First-principles data

Formula	Symmetry	Case	Theory	Remark	Result	experiment
zirconium triselenide	P2_1/m	-	DFT-LDA	-	computed direct band gap 0.564 eV	-
Bi1 Li2 S4 Sc1	C2/m	(010) facet, 5.7 Å slab	PET-OMat-S+D3(BJ) (machine-learned potential)	-	surface formation energy 1.08 J/m2	-
low quartz (silicon(IV) oxide)	-	(0001) facet, 9.1 Å slab	LAK	-	electron affinity χ 4.33 eV	SiO2 (amorphous): electron affinity = 0.9 eV (298 K)
anhydrous calcium sulfate	F-43m	(110) facet, 9.0 Å slab	GGA-PBE	-	ionization potential 6.62 eV	-
thorium oxide sulfide	P4/nmm	(100) facet, 9.8 Å slab	HSE	-	ionization potential 5.44 eV	-
PdSe2	Pa-3	(110) surface, 6.6 Å film	GGA-PBE	-	surface formation energy 0.48 J/m2	-
F4 Li1 Na3	Pm-3m	-	SevenNet-0+D3(BJ) (machine-learned potential)	-	mean atomic volume 11.5 Å^3/atom	-
S1 Se1 Ti1	P6_3mc	freestanding sheet, number of layers: 2	DFT-LDA	doubtful	electron affinity χ 6.02 eV	-
Cu1 Ga1 I4	C2/m	-	DFT-LDA	-	ΔEf -0.62 eV/atom	-
MoSSe	P-3m1	sheet, 1 layer	PBE+D3(BJ)	-	mean nearest-neighbor separation 2.447 Å; thickness t measured between outermost atomic centres 3.245 Å; unit-cell edge length a 3.216 Å	-
C1 Ge4 Si3	P3m1	(11-20) facet, 5.7 Å slab	PW91	doubtful: it includes the strain energy of another functional's geometry	surface formation energy 0.76 J/m2	-
MnP-type palladium monosilicide	Pnma	(010) facet, 5.2 Å slab	DFT-LDA	doubtful	density of states within about 0.2 eV of the Fermi energy 0.372 states/eV per atom	-
cubic zinc monosulfide	-	(110) facet, 11.4 Å slab	DFT-LDA	-	ionization potential 6.28 eV	ionisation energy = 7.5 eV ((110) face, photoemission)
O8 Si3 Ti1	Immm	F(O) defect (site 2 of 3), 1 out of 24	GGA-PBEsol	-	total spin moment per cell 1 Bohr magnetons; highest spin magnetic moment among all atomic sites 0.283 Bohr magnetons	-
mitrofanovite Pt3Te4	R-3m	P substituting for Te (site 2 of 2), 1 in 16	PBE+D3(BJ)	-	unit-cell edge length a 3.979 Å; unit-cell parameter c 34.74 Å; average distance from the dopant site to its 3 nearest neighbors 2.451 Å; relative change in volume per atom -1.419 %	-
BN	F-43m	(110) surface, 5.1 Å film	GGA-PBE	-	ionization potential 6.50 eV	-